Calculated properties

formula	space group	experiment	functional	remark	result
rhombohedral ordered Mg0.5Hg0.25Zn0.25Se	R3m	-	GGA-PBEsol	-	elastic constant C13 35.80 GPa; elastic constant C33 84.75 GPa; elastic constant C44 13.52 GPa; Poisson's ratio (Hill average) 0.358; longitudinal speed of sound in a polycrystal 3.796 km/s; transverse speed of sound in a polycrystal 1.787 km/s
BaCaOTe	P63mc	-	HSE06	-	elastic constant C13 30.10 GPa; elastic constant C33 60.03 GPa; elastic constant C44 22.69 GPa; Poisson's ratio (Hill average) 0.321; longitudinal speed of sound in a polycrystal 3.707 km/s; transverse speed of sound in a polycrystal 1.905 km/s
tetragonal Cu2SiTi	P4/mmm	-	HSE06	doubtful: it relaxed to a cell whose proportions differ from the given one's by over 8%	elastic constant C13 93.11 GPa; elastic constant C33 169.4 GPa; elastic constant C44 70.45 GPa; Poisson's ratio (Hill average) 0.313; longitudinal speed of sound in a polycrystal 5.852 km/s; transverse speed of sound in a polycrystal 3.053 km/s
tetragonal AlCu2Ta	P4/mmm	-	GGA-PBEsol	-	elastic constant C13 140.8 GPa; elastic constant C33 220.8 GPa; elastic constant C44 92.34 GPa; Drude plasma energy (mean over directions) 4.531 eV; Drude plasma energy (in the basal plane) 4.288 eV; Drude plasma energy (along c) 4.981 eV
hexagonal ordered LiCaP0.5As0.5	P-6m2	-	LDA	-	elastic constant C13 28.25 GPa; elastic constant C33 77.97 GPa; elastic constant C44 47.14 GPa; Poisson's ratio (Hill average) 0.179; longitudinal speed of sound in a polycrystal 6.242 km/s; transverse speed of sound in a polycrystal 3.904 km/s
tetragonal CdGaInTe4	I-4	-	r²SCAN	-	elastic constant C13 21.13 GPa; elastic constant C33 41.67 GPa; elastic constant C44 21.55 GPa; Poisson's ratio (Hill average) 0.258; longitudinal speed of sound in a polycrystal 2.984 km/s; transverse speed of sound in a polycrystal 1.705 km/s
Al4PAs2Sb	I-4	-	GGA-PBEsol	-	elastic constant C13 52.91 GPa; elastic constant C33 103.1 GPa; elastic constant C44 48.40 GPa; Poisson's ratio (Hill average) 0.273; Vickers hardness (empirical estimate) 5.658 GPa; longitudinal speed of sound in a polycrystal 5.775 km/s
tetragonal As2BaCoNi	I-4m2	-	HSE06	doubtful: it relaxed to a cell whose proportions differ from the given one's by over 8%	elastic constant C13 46.60 GPa; elastic constant C33 74.69 GPa; elastic constant C44 46.15 GPa; largest spin moment on one atom 1.960 μB; Poisson's ratio (Hill average) 0.241; longitudinal speed of sound in a polycrystal 4.117 km/s
rhombohedral BaPd2Si	R-3m	-	GGA-PBEsol	-	elastic constant C13 43.92 GPa; elastic constant C33 101.5 GPa; elastic constant C44 13.71 GPa; Drude plasma energy (mean over directions) 5.703 eV; Drude plasma energy (in the basal plane) 6.828 eV; resistivity times mean free path, ρλ (mean over directions) 11.56 10⁻¹⁶ Ω m²
tetragonal B2NP	I-42d	-	GGA-PBEsol	-	elastic constant C13 125.5 GPa; elastic constant C33 462.1 GPa; elastic constant C44 258.0 GPa; Poisson's ratio (Hill average) 0.146; Vickers hardness (empirical estimate) 33.96 GPa; longitudinal speed of sound in a polycrystal 12.91 km/s
Ir2Cu	I4/mmm	-	GGA-PBEsol	-	elastic constant C13 205.4 GPa; elastic constant C33 327.7 GPa; elastic constant C44 148.5 GPa; Drude plasma energy (mean over directions) 5.914 eV; Drude plasma energy (in the basal plane) 5.843 eV; Drude plasma energy (along c) 6.054 eV
tetragonal AuLa2LiO2Se2	P-4m2	-	LDA	-	elastic constant C13 58.61 GPa; elastic constant C33 95.36 GPa; elastic constant C44 29.94 GPa; Poisson's ratio (Hill average) 0.307; longitudinal speed of sound in a polycrystal 4.117 km/s; transverse speed of sound in a polycrystal 2.173 km/s
hexagonal AgCu	P-6m2	-	LDA	-	elastic constant C13 109.8 GPa; elastic constant C33 250.0 GPa; elastic constant C44 42.37 GPa; Poisson's ratio (Hill average) 0.368; longitudinal speed of sound in a polycrystal 4.541 km/s; transverse speed of sound in a polycrystal 2.075 km/s
tetragonal GaRu2W	P4/mmm	-	GGA-PBEsol	-	elastic constant C13 242.7 GPa; elastic constant C33 344.3 GPa; elastic constant C44 157.1 GPa; Drude plasma energy (mean over directions) 5.758 eV; Drude plasma energy (in the basal plane) 6.818 eV; Drude plasma energy (along c) 2.549 eV
tetragonal ordered AlP0.4As0.6	I-4m2	-	r²SCAN	-	elastic constant C13 60.37 GPa; elastic constant C33 124.7 GPa; elastic constant C44 61.72 GPa; Poisson's ratio (Hill average) 0.256; Vickers hardness (empirical estimate) 7.231 GPa; longitudinal speed of sound in a polycrystal 6.755 km/s
rhombohedral strontium carbonate	R3m	SrCO3 (Pnma): longitudinal speed of sound 5.3 km/s (isotropic average from Brillouin elastic constants), transverse speed of sound 2.8 km/s (isotropic average from Brillouin elastic constants)	GGA-PBEsol	-	elastic constant C13 31.52 GPa; elastic constant C33 53.01 GPa; elastic constant C44 22.54 GPa; Poisson's ratio (Hill average) 0.262; longitudinal speed of sound in a polycrystal 5.033 km/s; transverse speed of sound in a polycrystal 2.860 km/s
ScGa3Al4N8	P3m1	-	GGA-PBEsol	-	elastic constant C13 104.6 GPa; elastic constant C33 343.5 GPa; elastic constant C44 67.93 GPa; Poisson's ratio (Hill average) 0.291; longitudinal speed of sound in a polycrystal 8.393 km/s; transverse speed of sound in a polycrystal 4.558 km/s
tetragonal CrIr8Mo	P4/m	-	GGA-PBEsol	-	elastic constant C13 238.5 GPa; elastic constant C33 458.5 GPa; elastic constant C44 269.4 GPa; largest spin moment on one atom 0.775 μB; Poisson's ratio (Hill average) 0.241; longitudinal speed of sound in a polycrystal 5.537 km/s
Rb2CdF2Cl2	I4/mmm	-	HSE06	-	elastic constant C13 10.27 GPa; elastic constant C33 34.48 GPa; elastic constant C44 6.78 GPa; Poisson's ratio (Hill average) 0.286; longitudinal speed of sound in a polycrystal 3.282 km/s; transverse speed of sound in a polycrystal 1.798 km/s
tetragonal IrRuSnTi	I-4m2	-	GGA-PBEsol	-	elastic constant C13 178.6 GPa; elastic constant C33 345.1 GPa; elastic constant C44 100.6 GPa; Poisson's ratio (Hill average) 0.314; longitudinal speed of sound in a polycrystal 5.396 km/s; transverse speed of sound in a polycrystal 2.811 km/s
CdZn4S4Se	R3m	-	GGA-PBEsol	-	elastic constant C13 44.12 GPa; elastic constant C33 136.8 GPa; elastic constant C44 22.99 GPa; Poisson's ratio (Hill average) 0.324; longitudinal speed of sound in a polycrystal 4.824 km/s; transverse speed of sound in a polycrystal 2.463 km/s
CsRbH2	R3m	-	PBEsol+D4	-	elastic constant C13 4.64 GPa; elastic constant C33 30.46 GPa; elastic constant C44 8.10 GPa; Poisson's ratio (Hill average) 0.230; longitudinal speed of sound in a polycrystal 2.559 km/s; transverse speed of sound in a polycrystal 1.516 km/s
tetragonal CuNiV2	P4/mmm	-	GGA-PBEsol	-	elastic constant C13 172.9 GPa; elastic constant C33 269.8 GPa; elastic constant C44 134.9 GPa; Drude plasma energy (mean over directions) 5.755 eV; Drude plasma energy (in the basal plane) 6.197 eV; Drude plasma energy (along c) 4.750 eV
LiBSiS4	I-4	-	GGA-PBEsol	-	elastic constant C13 42.01 GPa; elastic constant C33 66.35 GPa; elastic constant C44 37.76 GPa; Poisson's ratio (Hill average) 0.278; longitudinal speed of sound in a polycrystal 5.960 km/s; transverse speed of sound in a polycrystal 3.308 km/s
rhombohedral ordered Sc0.5In0.5N	R-3m	-	GGA-PBEsol	-	elastic constant C13 99.98 GPa; elastic constant C33 374.3 GPa; elastic constant C44 103.7 GPa; Poisson's ratio (Hill average) 0.243; longitudinal speed of sound in a polycrystal 7.372 km/s; transverse speed of sound in a polycrystal 4.293 km/s
tetragonal Mo2NbW	P4/mmm	-	HSE06	-	elastic constant C13 157.4 GPa; elastic constant C33 503.0 GPa; elastic constant C44 97.69 GPa; Poisson's ratio (Hill average) 0.305; longitudinal speed of sound in a polycrystal 5.988 km/s; transverse speed of sound in a polycrystal 3.171 km/s
tetragonal AlC2Zr	P4/mmm	-	r²SCAN	-	elastic constant C13 121.6 GPa; elastic constant C33 316.4 GPa; elastic constant C44 98.26 GPa; Poisson's ratio (Hill average) 0.267; longitudinal speed of sound in a polycrystal 8.231 km/s; transverse speed of sound in a polycrystal 4.638 km/s
hexagonal Al2CuIr	P-6m2	-	HSE06	-	elastic constant C13 110.2 GPa; elastic constant C33 284.7 GPa; elastic constant C44 68.28 GPa; Poisson's ratio (Hill average) 0.288; longitudinal speed of sound in a polycrystal 5.226 km/s; transverse speed of sound in a polycrystal 2.850 km/s
rhombohedral Al2Mg3O6	R3m	-	GGA-PBEsol	-	elastic constant C13 94.84 GPa; elastic constant C33 278.5 GPa; elastic constant C44 51.38 GPa; Poisson's ratio (Hill average) 0.346; longitudinal speed of sound in a polycrystal 8.496 km/s; transverse speed of sound in a polycrystal 4.118 km/s
trigonal AlN2Y	P3m1	-	GGA-PBEsol	-	elastic constant C13 113.8 GPa; elastic constant C33 206.1 GPa; elastic constant C44 34.98 GPa; Poisson's ratio (Hill average) 0.360; longitudinal speed of sound in a polycrystal 6.778 km/s; transverse speed of sound in a polycrystal 3.166 km/s
tetragonal AgInSn2	P4/mmm	-	HISS	-	elastic constant C13 47.25 GPa; elastic constant C33 48.49 GPa; elastic constant C44 13.51 GPa; Poisson's ratio (Hill average) 0.412; longitudinal speed of sound in a polycrystal 2.823 km/s; transverse speed of sound in a polycrystal 1.093 km/s
tetragonal BaCu2S4Si	I-42m	-	GGA-PBEsol	-	elastic constant C13 53.36 GPa; elastic constant C33 68.32 GPa; elastic constant C44 19.14 GPa; Poisson's ratio (Hill average) 0.370; longitudinal speed of sound in a polycrystal 4.638 km/s; transverse speed of sound in a polycrystal 2.107 km/s